At the HSE06 with spin-orbit coupling where it matters, over all directions level, cubic Pb₂MgTeO₆ shows an electron effective mass of 0.36 electron masses. According to r²SCAN+rVV10, a (211)-oriented surface of PaHfTc₂ intermetallic (space group Fm3̄m) has a surface energy of 2.16 J/m². According to r²SCAN+rVV10, the silver tantalum oxide AgTaO₃ (space group C2/m) has a volume of 13.9 Å³ per atom. Experimentally, AgTaO3 (R3c) has a volume of 12.10 Å³/atom (diffraction). According to the study of doping limits (r²SCAN, against HSE06's band edges), calcium ferrite-type CaAl₂O₄ (space group Pnma) has a p-type doping limit above the valence-band top of 0.84 eV. At the DFT (r2SCAN) level, the titanium tantalum boride TiTaB₄ (space group P6/mmm) shows a formation energy of -0.93 eV per atom. At the DFT (r2SCAN) level, the scandium iron silicide Sc₃Fe₂Si₃ (space group Cmcm) shows a volume of 16.0 Å³ per atom. According to DFT (r2SCAN), a (100)-oriented surface of Ag₂CdSnSe₂S₂ (space group C2) (remark: may be polar) has a surface energy of 0.82 J/m². According to r²SCAN+rVV10, the gallium selenide Ga₂Se₃ (space group R3̄m) has a shear modulus of 23 GPa and a Young's modulus of 58 GPa. In experiments on Ga2Se3 (F-43m), the Young's modulus is 60.5 GPa (Berkovich nanoindentation). At the the study of adsorption in HSE06 (starting from r²SCAN+rVV10's structures) level, a (010)-oriented surface of Mg₃TeSe₂ (space group Cc) shows an adsorption energy of O by HSE06 of 1.08 eV, an adsorption energy of S by HSE06 of 0.43 eV and an adsorption energy of O less that of S by HSE06 of 0.65 eV. According to DFT (r2SCAN), the calcium cobalt silicide CaCo₂Si₃ (space group I4/mmm) has a formation energy of -0.37 eV per atom. At the r²SCAN+rVV10 level, alpha-Hg (space group R-3m) shows a volume of 24.9 Å³ per atom. In the lab, Hg (R-3m) shows a volume of 23.35 Å³/atom (diffraction). At the GLLB-SC level, Ga2TeS2 (space group I41md) shows a theoretical excess of the least direct gap over the band gap in GLLB-SC of 0.07 eV.